1. LaNbO4 [I41/a], +1% biaxial strain in the (001) plane: HSE06 computed lowest direct band-gap energy E_dir 5.732 eV; vs measured: unstrained LaNbO4 (monoclinic fergusonite, C2/c): band gap = 4.35 eV (powder, UV-vis diffuse reflectance)
2. PbCl2, 2D sheet: SCAN E_vac − E_VBM 7.65 eV